Calculations on a (111) slab of HfTaN in P4/nmm with DFT-PBEsol yield a γ$_{surf}$ of 2.56 J/m^2.
With Meep, on r²SCAN with the gap of HSE06, we obtain for TiVO3 in R3c a 365 nm extinction ratio as a wire-grid polarizer of 0.4 dB and a wire-grid polarizer transmittance at 365 nm of 89 %.
With DD-RSH-CAM with spin-orbit coupling, we obtain for La$_2$SiN$_3$ in C2/m a calculated excess of the smallest direct bandgap over the fundamental bandgap at the DD-RSH-CAM level of 0.10 eV.
In experiments on CuInSe2 (I-42d), the bulk modulus is 72 GPa (X-ray diffraction in a diamond anvil cell). Calculations on α-copper indium selenide with r²SCAN+rVV10 yield a compression modulus of 65 GPa.